First-principles data

formula	space group	experiment	method	calculated minimum direct energy gap [eV]
Li2LuBiS4	C2/m	-	HSE06@PBE	3.123
cubic perovskite SrHfO₃	-	SrHfO3 (Pnma): band gap 6.1 eV (film, spectroscopic ellipsometry)	HSEsol	5.538